{"compound": "Pt2Ni", "space_group": "I4/mmm", "method": "PET-OMat-S (machine-learned potential)", "volume [Å³/atom]": 14.1}
{"compound": "SrAgTeF", "space_group": "P4/nmm, tetragonal", "method": "PBEsol", "volume [Å³/atom]": 21.8}
{"compound": "Cd4Zn3HgSe4Te4", "space_group": "Cm", "method": "Stillinger-Weber (force field)", "volume [Å³/atom]": 28.5}
{"compound": "Cs2KAu3C6", "space_group": "C2/m", "method": "GAM", "volume [Å³/atom]": 29.0}
{"compound": "MgLaRhSi2", "space_group": "I-4m2, tetragonal", "method": "PBEsol", "volume [Å³/atom]": 18.4}
{"compound": "Ag7AuAlGeSb", "space_group": "Cm, monoclinic", "method": "SOGGA11", "volume [Å³/atom]": 18.9}
{"compound": "HgZn4SSe4", "space_group": "F222, orthorhombic", "method": "PET-MAD-S 1.6 (machine-learned potential)", "volume [Å³/atom]": 23.3}
{"compound": "Ta5MoPt10", "space_group": "Immm, orthorhombic", "method": "PBEsol", "volume [Å³/atom]": 15.6}
{"compound": "Sr2RuNiSi2", "space_group": "P-4m2", "method": "PET-OMat-S (machine-learned potential)", "volume [Å³/atom]": 24.2}
{"compound": "Nb5W4", "space_group": "I4/mmm, tetragonal", "method": "SevenNet-l3i5 (machine-learned potential)", "volume [Å³/atom]": 17.3}
{"compound": "In4NP2As", "space_group": "Cm", "method": "r²SCAN+rVV10", "volume [Å³/atom]": 23.2}
{"compound": "RuCo2Cu2Al5", "space_group": "Amm2, orthorhombic", "method": "HSE06", "remark": "doubtful", "volume [Å³/atom]": 12.7}
{"compound": "Cd2BiSbAs2O10", "space_group": "P1, triclinic", "method": "MACE-MPA-0 (machine-learned potential)", "volume [Å³/atom]": 15.4}
{"compound": "Ba6Sr2Pd", "space_group": "Fm-3m, cubic", "method": "r²SCAN+SOC", "volume [Å³/atom]": 58.8}
{"compound": "ZnHg3Se4", "space_group": "Cm", "method": "MACE-MPA-0 (machine-learned potential)", "volume [Å³/atom]": 29.0}
{"compound": "Bi2Se2Te", "space_group": "Cm, monoclinic", "method": "r²SCAN+D3(BJ)", "volume [Å³/atom]": 30.9, "experimental value": "Bi2Se2Te (R-3m): volume = 29.43 Å³/atom (diffraction)"}
{"compound": "SrZnBiSb", "space_group": "I4/mmm, tetragonal", "method": "r2SCAN", "volume [Å³/atom]": 29.1}
{"compound": "MgLaNiAl", "space_group": "Cmc21, orthorhombic", "method": "r2SCAN", "volume [Å³/atom]": 20.4}
{"compound": "TaRh3", "space_group": "R-3m", "method": "HISS", "volume [Å³/atom]": 14.1, "experimental value": "TaRh3 (Pm-3m): volume = 14.38 Å³/atom (diffraction)"}
{"compound": "MoCo3", "space_group": "Pmmn, orthorhombic", "method": "SevenNet-0 (machine-learned potential)", "volume [Å³/atom]": 11.6, "experimental value": "MoCo3 (P63/mmc): volume = 11.69 Å³/atom (diffraction)"}
{"compound": "HgMoNiIr", "space_group": "I4/mmm", "method": "SG4", "volume [Å³/atom]": 14.9}
{"compound": "HfCo4Ga3", "space_group": "P4/mmm, tetragonal", "method": "MS2", "volume [Å³/atom]": 12.4}
{"compound": "CdZn5Se4TeS", "space_group": "P3, trigonal", "method": "PBEsol", "volume [Å³/atom]": 23.6}
{"compound": "Ag2ZnAlTe4", "space_group": "C2, monoclinic", "method": "MACE-MPA-0 (machine-learned potential)", "volume [Å³/atom]": 31.8}
{"compound": "Ru2AlP", "space_group": "Cmcm, orthorhombic", "method": "r²SCAN+rVV10", "volume [Å³/atom]": 13.4}
{"compound": "MgRh3In2", "space_group": "P4/mmm", "method": "PET-MAD-S 1.6 (machine-learned potential)", "volume [Å³/atom]": 15.9}
{"compound": "Ta2Mo3Fe", "space_group": "R-3m", "method": "PBEsol", "volume [Å³/atom]": 15.7}
{"compound": "W2Mo4AlGa", "space_group": "Pmmm", "method": "PBEsol", "volume [Å³/atom]": 15.0}
{"compound": "RbK2Tl3I6", "space_group": "C2/m, monoclinic", "method": "PBEsol", "remark": "doubtful: it relaxed to a cell whose proportions differ from the given one's by over 8%", "volume [Å³/atom]": 43.0}
{"compound": "Na2LiCa6N3Se3", "space_group": "C2/m, monoclinic", "method": "r2SCAN", "volume [Å³/atom]": 19.9}
{"compound": "NbCrMo", "space_group": "Imma, orthorhombic", "method": "OFR2", "volume [Å³/atom]": 15.2}
{"compound": "HfTiCu", "space_group": "P4/nmm, tetragonal", "method": "MACE-MPA-0 (machine-learned potential)", "volume [Å³/atom]": 17.2}